TiP2S6 (Fdd2): calculated and measured properties

Volume: expt.: 24.13 Å³/atom (diffraction) | calculated: r2SCAN 26.35 Å³/atom; vdW-DF3-opt2 24.42 Å³/atom; MACE-MPA-0 (machine-learned potential) 26.67 Å³/atom; PBEsol 25.74 Å³/atom; r²SCAN+rVV10 24.83 Å³/atom; PET-MAD-S 1.6 (machine-learned potential) 26.11 Å³/atom; r²SCANh 26.23 Å³/atom; PBE 27.97 Å³/atom; revPBE 27.49 Å³/atom